{"compound": "InAl2P2As", "space_group": "P3m1", "system": "(11-20) surface, 8.0 Å film", "method": "RPBE", "ionization energy [eV]": 5.38}
{"compound": "W₃NbSe₈", "space_group": "Pmm2", "method": "RPBE", "remark": "doubtful: it includes the strain energy of another functional's geometry", "E_f [eV per atom]": -0.52}
{"compound": "Ta3WMo2", "space_group": "Amm2", "system": "neutral Ta vacancy (next to 4 Mo, 8 Ta and 2 W), 24-atom cell", "method": "r2SCAN+SOC", "DOS near E_F (about ±0.4 eV) [states/eV per atom]": 0.748}
{"compound": "dhcp Co", "space_group": "P6₃/mmc", "system": "substitutional Fe dopant (site 2 of 2), Fe doping level: 2.78%", "method": "PBE", "DOS near E_F (about ±0.4 eV) [states/eV per atom]": 1.022, "spin polarisation near the Fermi level [%]": -64.45, "M_tot per cell [μ_B]": 60, "maximum local spin moment [μ_B]": 2.594}
{"compound": "Heusler FeRu₂Si", "system": "(110) surface plane, 4.2 Å thick film", "method": "PBEsol", "electron work function [eV]": 4.73}
{"compound": "ZnGeN2", "space_group": "P3m1", "method": "r2SCAN", "lattice parameter a [Å]": 3.175, "lattice parameter c [Å]": 5.303}
{"compound": "ordered HgSe₀.₇₅S₀.₂₅", "space_group": "P4̄3m", "method": "PBEsol", "maximum zone-centre vibrational frequency of the computational cell [cm⁻¹]": 235.8, "ΔE_mix vs. F4̄3m HgS and F4̄3m HgSe [meV atom⁻¹]": 3.558}
{"compound": "Sn3Ge2C3", "space_group": "Cmm2", "method": "PBEsol", "average volume per atom [Å³/atom]": 18.2}
{"compound": "B₂PSb", "space_group": "P3m1", "method": "HSE06@PBE", "calculated largest energy gap near the Fermi level [eV]": 0.945, "calculated gap between the highest occupied and lowest unoccupied levels [eV]": 0.945}
{"compound": "quartz (SiO₂)", "space_group": "P3₂21", "method": "r2SCAN", "calculated band gap [eV]": 6.39, "lab value": "band gap 9.0 eV (quartz, approximate)"}
{"compound": "GaScAlYN₄", "space_group": "Cm", "method": "PBEsol", "remark": "doubtful", "avg. NN distance r_NN [Å]": 2.038, "lattice parameter a [Å]": 10.79}
{"compound": "CsO", "space_group": "Immm", "method": "r2SCAN", "lattice parameter a [Å]": 4.331, "lattice parameter b [Å]": 6.460, "lattice parameter c [Å]": 7.558, "crystallographic density D_x [g/cc]": 4.678, "avg. NN distance r_NN [Å]": 2.232, "shortest interatomic distance [Å]": 1.511, "lab value": "a = 4.322, b = 6.43, c = 7.517 Å (diffraction, on the paper's own axes), density 4.74 g/cm³ (powder, X-ray density)"}